lithium indium tin oxide LiInSn2O6 (Pmm2, No. 25); MACE-MPA-0+D3(BJ) (machine-learned potential) (remark: without LO-TO splitting); ω_max(Γ): 697 cm^-1
yttrium titanium tin oxide Y4Ti3SnO14 (R-3m, No. 166), +1.5% [1-100]/[11-20] shear strain; r2SCAN (remark: doubtful); hole effective mass mh* harmonically averaged over directions: 1.152 m0
Ba2TlReO6 (Fm-3m); vdW-DF-C09; me*: 1.29 m0
gallium aluminum arsenide GaAl2As3 (P3m1, No. 156), +0.8% [1-100] uniaxial strain; GW (G0W0@PBE); computed electronic band gap: 1.82 eV
SrZrO3 (strontium zirconate) (P4mm, No. 99); PBE0@PBE; computed electronic band gap: 5.95 eV
Mn2OSeI2 (Pmm2); LDA; enthalpy of formation: -0.77 eV per atom
wurtzite indium nitride (P6_3mc, No. 186); PET-OMAD-S+D3(BJ) (machine-learned potential) (remark: without LO-TO splitting); ω_max(Γ): 571 cm^-1 [experiment: InN (F-43m): highest zone-centre phonon = 457 cm⁻¹ (film, Raman scattering)]
spinel hafnium(IV) nitride; PBEsol; lowest optical-branch frequency at the BZ center (negative for an imaginary mode): 66.94 cm^-1; optical birefringence (extraordinary minus ordinary): 0.000
intermetallic MoNiAl2 (Fm-3m, No. 225); r2SCAN; average DOS within approximately ±0.2 eV of the Fermi level: 0.768 states/eV per atom; Fermi-surface average of vF: 4.345 10⁵ m/s
gallium aluminum indium oxide GaAl2InO6 (R3, No. 146), +1.5% [1-100]/[0001] shear strain; r2SCAN; computed minimum direct energy gap: 4.147 eV
KI (potassium iodide), nanosheet, in the TlI lattice; PBEsol+SOC; computed electronic band gap: 3.77 eV
β-quartz silica; WC; enthalpy of formation: -2.78 eV per atom [experiment: SiO2 (α quartz, P3121): formation enthalpy = -910 kJ/mol (298 K)]